DFT results

With r2SCAN+rVV10, we obtain for AgF12V2 (space group P-1) a spin splitting between the valence band edges of 0.06 eV and a spin splitting between the conduction band edges of 0.91 eV.

With r2SCAN+rVV10 shifted to the HSE06 gap, we obtain for RbZnSbBr6 (space group P312) an ordinary refractive index at 589 nm of 2.16 and a refractive index for 589 nm light polarised parallel to the c-axis of 2.08.

With r2SCAN+U, we obtain for CaCu3Ni4O12 (space group Im-3) a volume per atom of 9 A^3/atom.

With r2SCAN+rVV10, we obtain for AuFH2Rb4 (space group P2/m) a Rb 4p electron count per atom (filled states) of 6.0, a rubidium 4p band centre (filled states only, valence band top at zero) of -10.59 eV, an Au 5d electron count per atom (filled states) of 10, a gold 5d band centre (filled states only, valence band top at zero) of -2.16 eV, a H 1s electron count per atom (filled states) of 1.6 and a hydrogen 1s band centre (filled states only, valence band top at zero) of -0.45 eV.

With r2SCAN, we obtain for CrW (space group Imma) (remark: metallic, and in good metals electrons carry most of the heat) a bulk/shear modulus ratio of 1.74, a longitudinal sound velocity vL of 5.37 km/s, a transverse acoustic velocity of 3.06 km/s, an average sound speed v_avg of 3.40 km/s, a θ_Debye of 421 K and a κph,min of 1.1 W/m-K.

With r2SCAN, we obtain for Ca4CuAu (space group C2/c) an average QTAIM charge of Ca of 1.20 e, an average QTAIM charge of Cu of -2.16 e and an average QTAIM charge of Au of -2.63 e.

With r2SCAN, we obtain for Al4AuY2Zn3 (space group P-4m2) a wavelength of the dip in reflectivity of 660 nm and a reflectivity at the dip of 52 %.

With r2SCAN with spin–orbit coupling, we obtain for potassium yttrium sulfate (KY(SO4)2) (space group R-3) a SOC-induced valence-band spin splitting of 0.00 meV, a valence-band spin-splitting coefficient α of 0.00 eV Å, a spin splitting ΔCB of 0.00 meV and a conduction-band spin-splitting coefficient α of 0.00 eV Å.

With r2SCAN+rVV10, we obtain for NaLiPb2Br6 (space group R3) a ⟨V_Bader⟩(Na) of 9.2 Å³, a ⟨V_Bader⟩(Li) of 4.0 Å³, a ⟨V_Bader⟩(Pb) of 26.2 Å³ and a ⟨V_Bader⟩(Br) of 39.6 Å³.

Calculations on LaNi5In7 (space group Imm2) with r2SCAN yield an ωp of 2.59 eV, an rms Fermi velocity ⟨v_F²⟩^(1/2) of 3.04 ×10⁵ m/s, a figure of merit ρ0λ of 25.9 ×10⁻¹⁶ Ω m², a plasma frequency along the direction where it is lowest of 2.21 eV, a largest intraband plasma frequency of 3.17 eV and a best-axis ρλ of 19.8 ×10⁻¹⁶ Ω m².

With r2SCAN, we obtain for AuGeSr (space group P63/mmc) an imaginary part of the interband dielectric function at 0.5 eV of 6.9, an imaginary part of the interband dielectric function at 0.75 eV of 2.6, an imaginary part of the interband dielectric function at 1 eV of 3.2, an imaginary part of the interband dielectric function at 1.25 eV of 13, an imaginary part of the interband dielectric function at 1.5 eV of 25 and an imaginary part of the interband dielectric function at 2 eV of 12.

With r2SCAN, we obtain for Co2CrSi (space group Fm-3m) a reflectance at a wavelength of 450 nm of 54 %, a reflectance at a wavelength of 550 nm of 46 %, a reflectance at a wavelength of 633 nm of 44 % and a reflectance at a wavelength of 650 nm of 44 %.

Calculations on CuMo4Nb5 (space group P4/mmm) with r2SCAN yield an imaginary part of the interband dielectric function at 0.5 eV of 130, an imaginary part of the interband dielectric function at 0.75 eV of 71, an imaginary part of the interband dielectric function at 1 eV of 52, an imaginary part of the interband dielectric function at 1.25 eV of 42, an imaginary part of the interband dielectric function at 1.5 eV of 32 and an imaginary part of the interband dielectric function at 2 eV of 26.

Calculations on vanadium(III) oxyfluoride (VOF) (space group P2/m) with r2SCAN+U yield a hole eff. mass (7° from [101]) of 1.1 m_e, a mh* along b of 1.8 m_e and a hole eff. mass (24° from a) of 3.4 m_e.

Calculations on EuH2MnN (space group P4/mmm) with r2SCAN yield an absorptive part ε2 of the interband dielectric function averaged from 800 to 2500 nm of 16.

With r2SCAN+rVV10, we obtain for C12H24Br2N6S3Zn (space group R3) a volume per atom of 11 A^3/atom. As measured, it has a volume of 11.27 Å³/atom (296 K, diffraction).

Calculations on C16H17N (space group P21) with r2SCAN+rVV10 shifted to the HSE06 gap yield a refractive index in the long-wavelength limit of 1.73, an optical dielectric constant of 2.98, a RI at 589 nm of 1.76, an optical anisotropy Δn in the long-wavelength limit of 0.098, an optical anisotropy Δn (589 nm) of 0.110 and an Abbe's number of 27.

Calculations on HfTaMo (space group Imma) with r2SCAN yield a CIE L* of 82, an a* of -1, a CIELAB b* of -3 and a chroma in the CIE L*a*b* colour space of 3.

With r2SCAN+rVV10, we obtain for BaFSbTe2 (space group P4/nmm) a first-neighbor distance r(Ba–F) of 2.65 Å and a first-neighbor distance r(Sb–Te) of 2.75 Å.

With r2SCAN+U, we obtain for Fe2InO6Sn (space group P1) an average QTAIM charge of Fe of 1.69 e, an average QTAIM charge of In of 1.98 e, an average QTAIM charge of Sn of 2.54 e and an average QTAIM charge of O of -1.31 e.

Calculations on GaMnPd2 (space group I4/mmm) with r2SCAN yield a total magnetic moment per atom of 0.0 μ_B/atom.

Calculations on H6O16S4Yb (space group P-1) with r2SCAN+rVV10 yield an electron effective mass m* of 0.55 m_e.

Calculations on AcCu2La3O8 (space group P4mm) with HSE06 yield a calculated direct band gap of 2.38 eV.

Calculations on HfRu4Y3 (space group P4/mmm) with r2SCAN yield a first-neighbor distance r(Hf–Ru) of 2.80 Å and a first-neighbor distance r(Y–Ru) of 2.90 Å.

With r2SCAN, we obtain for SrZnOS (space group P212121) an electron effective mass m* of 0.31 m_e.

With r2SCAN, we obtain for Ag4Y5Zn (space group P4/mmm) an Y 4d electron count per atom (filled states) of 2.2, an occupied Y 4d band center relative to the Fermi level of -1.87 eV, an Ag 4d electron count per atom (filled states) of 9.7, an occupied Ag 4d band center relative to the Fermi level of -5.25 eV, a Zn 3d electron count per atom (filled states) of 9.9 and an occupied Zn 3d band center relative to the Fermi level of -7.18 eV.

With r2SCAN, we obtain for SbO(AsO4) (space group C2/c) a 11 component of the elastic stiffness tensor in Voigt notation of 95.6 GPa, a 12 component of the elastic stiffness tensor in Voigt notation of 67.6 GPa, a 13 component of the elastic stiffness tensor in Voigt notation of 55.5 GPa, a 22 component of the elastic stiffness tensor in Voigt notation of 148 GPa, a 23 component of the elastic stiffness tensor in Voigt notation of 51.2 GPa and a 33 component of the elastic stiffness tensor in Voigt notation of 221 GPa.

Calculations on F4FeMn (space group Pnc2) with r2SCAN+U shifted to the HSE06 gap yield a photon energy hν at the 1 per micron onset of direct absorption of 5.19 eV, a calculated energy difference ΔE (absorption onset minus band gap) of 1.70 eV, a photon energy hν at the 10 per micron onset of direct absorption of 6.63 eV, a direct contribution to the absorption coefficient at 589 nm of 0.00 per μm and a theoretical maximum power conversion efficiency of a 0.5 μm thick solar cell from direct absorption of 0.0 %.

With GW (G₀W₀@r2SCAN), we obtain for F2NaO2V (space group P21) a calculated direct band gap of 5.19 eV, a renormalisation factor Z at the valence-band maximum of 0.73 and a quasi-particle pole strength at the conduction band bottom of 0.73.

With r2SCAN, we obtain for C2Ce2Re (space group Pnma) a logarithmic derivative of the magnetic moment with respect to volume of 4.15 and an incompressibility K of 110 GPa.

With r2SCAN, we obtain for Ba2Au7Ge (space group P-4m2) a shortest Au–Au bond length of 2.66 Å, a first-neighbor distance r(Au–Ge) of 2.66 Å and a first-neighbor distance r(Ba–Au) of 3.50 Å.

Calculations on La4BiSb2P (space group P2/m) with r2SCAN+rVV10 yield a Fermi-level density of states g(EF) in the presence of SOC of 0.09 per eV per atom.